Compound	Space group	Case	experimental value	Functional	Remark	net magnetization [μB/atom]
RbYV2O6	P4/mmm	-	-	PBE	-	0.19
CdMnTe2	R3m	-2.25% [11-20] uniaxial strain, lateral dimensions fixed	-	PBE	not the ground state	1.25
ScMn2Sb2	P-3m1	+2.4% biaxial strain parallel to (0001)	-	PW91	-	0.00
TiCo2	P6_3/mmc	-	-	PBEsol	-	0.27
Cu2Sb-type manganese aluminum germanide	-	-	saturation moment per atom = 0.567 μB (Cu2Sb type, spontaneous moment)	WC	-	0.59
Co2PtPd	P4/mmm	-	-	PBE	-	1.14
Fe2Mo	P63/mmc	-	-	r2SCAN+rVV10	-	1.51
CuFeI4	Cm	-4.5% biaxial strain in (001), no Poisson relaxation	-	rev-vdW-DF2	-	0.62
silver chromium disulfide	C2/m	-	-	AM05	-	0.00
TiV2NbO8	Pm	uniaxial [001] strain of +1.5%	-	LDA	-	0.21
cobalt aluminide	Imma	-	-	PBE	-	0.03
Tl2CoF5	Cmcm	-	-	PBE+U	-	0.00
Fe5Ni3	C2	uniaxial [010] strain of -1.5%	unstrained Fe0.625Ni0.375 (alloy): saturation moment per atom = 1.914 μB (2 K, mean moment, mainly fcc)	PBEsol	-	1.76
MnCoPt3Pd3	P-4m2	-	-	r2SCAN	-	1.04
MnSnBi	Fmmm	-2.25% biaxial strain in the (010) plane	-	r2SCAN	-	1.11
ferrous chloride	C2/m	-	FeCl2 (R-3m): saturation moment per atom = 1.467 μB (single crystal, in a saturating field, 4.2 K, saturation magnetisation above the metamagnetic transition)	rev-vdW-DF2	not the ground state	0.00
Y2CoTiO6	P4/mmm	-	-	PBEsol	-	0.07
Ti3VO8	Cm	+1% biaxial strain in (001), no Poisson relaxation	-	PBE	-	0.08
CaCdNi4O8	F-43m	-	-	LDA	-	0.26
copper sulfate	F-43m	-	-	r2SCAN	-	0.17
Li2VO3	Cc	spins antiparallel between neighbouring (001) planes	-	r2SCAN	-	0.00
CrSb2	Pnnm	-	CrSb2 (I4/mcm): saturation moment per atom = 0.4 μB (saturation moment)	revPBE	-	0.67
CoFe2	Cmmm	-	-	PW91	-	2.26
Ni	Fm-3m	-	saturation moment per atom = 0.61 μB (fcc, 0 K)	PBEsol	-	0.65
SrRuO3	Imma	-	SrRuO3 (orthorhombic distorted perovskite (GdFeO3 type), Pnma): saturation moment per atom = 0.28 μB (high-field magnetization)	HSE03	-	0.40
RhCo11	Pmm2	-	-	SCAN	-	1.65
NaTmO2	I4_1/amd	-3% biaxial strain parallel to (001)	-	PBE	-	0.50
RbFeF4	P4/mmm	-	-	WC	-	0.00
VSSe	-	free-standing 2D crystal, under an in-plane biaxial strain of -1%	-	PW91	-	0.33
Fe2CoMn	R3m	-	-	PBE	doubtful	0.92
FeCoPd2	Fm-3m	-	-	r2SCAN	-	1.45
Sr4Fe6TeO16	Fmm2	-	-	PBE+U	-	0.00